Calculated properties

Compound & Symmetry & Case & Method & Volume [Å³/atom] & lab value \\
\hline
CrNi₉Rh₂ & #123 & - & SevenNet-l3i5 (machine-learned potential) & 11.5 & - \\
CoGeLa & #109 & - & SevenNet-l3i5 (machine-learned potential) & 21.1 & CoGeLa (P4/nmm): volume = 20.60 Å³/atom (diffraction) \\
CaCuMg₅Zn & #12 & - & PBEsol & 21.7 & - \\
AsF₆NS₂ & #12 & at 8 GPa & r2SCAN+D3(BJ) & 12.2 & - \\